orthorhombic SrCa2Sb2 [Pnma, orthorhombic] by r²SCAN → density 3.96 g/cm³, cohesive energy 3.41 eV/atom
trigonal SbIO6 [P312, trigonal] by HSE → theoretical least direct gap 4.24 eV
orthorhombic CuAlTe2 [Pmc21, orthorhombic], interstitial H atom by the study of a defect (r²SCAN, against HSE06's band edges) → defect's formation energy in mid-gap, under the growth that favours it 1.36 eV
orthorhombic CsBaAu2 [Pmmn, orthorhombic] by GGA-PBE → magnetic moment 0.0 μB/atom
β-CuI [P-3m1, trigonal] by HSE06+D3 → volume 25 Å³/atom [observed: CuI (F-43m): volume = 29.08 Å³/atom (diffraction)]
LiBa2TcO6 [Fm-3m] by r²SCAN+rVV10 → formation energy -2.5 eV/atom
AuTl [P4/nmm] by r²SCAN → volume 26 Å³/atom
hexagonal Sc3OsPt2Sn3 [P-62m, hexagonal] by r²SCAN (remark: the magnetic order is undecided) → largest atomic moment 0.41 μB, magnetisation 0.03 T, size of the spin polarisation at Fermi level 11 %, lead of parallel spins over the best other order 0.0 meV per magnetic atom
perovskite-type CeRh3B by r²SCAN → volume 15 Å³/atom [observed: volume = 14.56 Å³/atom (diffraction)]
monoclinic CsAg(NO3)2 [C2/m, monoclinic] by r²SCAN → density 3.86 g/cm³, energy above competing phases -6 meV/atom, cohesive energy 3.71 eV/atom
monoclinic Pd6B [C2/c, monoclinic], interstitial H atom by r²SCAN → binding energy of one added H atom 0.16 eV, volume that one added H atom takes up 3.7 Å³, change of the cell's net moment with one H atom added 0.00 μB
HfTeO4 [P21/c] by r²SCAN+D4 → formation energy -2.5 eV/atom
zhangpeishanite (BaClF), (001)-oriented surface by vdW-DF-cx → surface energy 0.3 J/m2
monoclinic Zn2HfTiN4 [Pm, monoclinic], (010)-oriented surface by HSE06, with the vacuum from r²SCAN+rVV10 → ionisation energy by HSE06 4.63 eV, electron affinity by HSE06 at the most stable face 1.99 eV
cubic PaTe [Pm-3m, cubic] by r²SCAN+rVV10 (remark: the magnetic order is undecided) → largest atomic moment 1.26 μB, magnetisation 0.34 T, size of the spin polarisation at Fermi level 8 %, lead of parallel spins over the best other order 2 meV per magnetic atom
rhombohedral RhTe [R-3m, rhombohedral], (0001)-oriented surface by PET-MAD, on a structure that it relaxed and DFT didn't → adsorption energy of H by a learned potential, which relaxed the structure 0.32 eV, adsorption energy of CO by a learned potential, which relaxed the structure -0.04 eV, adsorption energy of H less that of CO by a learned potential, which relaxed the structure 0.36 eV